DFT results

vdW-DF3-opt2 run on ZrHf5Sc2N8 (space group I4/mmm), at 4 GPa finished: density of states within about 0.4 eV of the Fermi level = 0.284 states/eV per atom
optB88-vdW run on AlIr2Pt3 (space group Cmmm) finished: density of states within about 0.4 eV of the Fermi level = 1.067 states/eV per atom
BEEF-vdW run on Ag8CaSr3 (space group C2), at 0.5 GPa finished: density of states within about 0.4 eV of the Fermi level = 0.394 states/eV per atom
r2SCAN meta-GGA run on L10 FeNi, +3% strain along the [100] axis, no transverse cell relaxation (remark: not the ground state) finished: density of states within about 0.4 eV of the Fermi level = 0.845 states/eV per atom, spin polarisation near the Fermi level = 4.99 %, largest spin moment on one atom = 2.997 μB [experiment: unstrained FeNi (alloy, Fm-3m): ordered moment = 2.6 μB (for Fe, neutron diffuse scattering)]
HISS run on Bi3Ba6N2 (space group I4/mmm), -1% [110] uniaxial strain (remark: doubtful: it relaxed to a cell whose proportions differ from the given one's by over 8%) finished: density of states within about 0.4 eV of the Fermi level = 0.522 states/eV per atom, energy relative to the unstrained cell = 0.620 meV/atom, uniaxial stress, positive in tension = -0.451 GPa
r2SCAN meta-GGA run on Co7Pt3Fe2 (space group C2/m) finished: density of states within about 0.4 eV of the Fermi level = 0.715 states/eV per atom, spin polarisation near the Fermi level = -64.92 %, shear modulus (Hill average) = 72.65 GPa, Young's modulus (Hill average) = 195.2 GPa, largest spin moment on one atom = 3.192 μB, Poisson's ratio (Hill average) = 0.344
TM run on Pt2VS2Se4 (space group P-3m1), collinear AFM, moments changing sign from one (10-10) plane to the next finished: density of states within about 0.4 eV of the Fermi level = 0.413 states/eV per atom, largest spin moment on one atom = 1.348 μB
r2SCAN meta-GGA run on Ga2AlZn3Au6Sr3 (space group F222), -1.5% biaxial (010) strain at constant perpendicular cell length finished: density of states within about 0.4 eV of the Fermi level = 0.430 states/eV per atom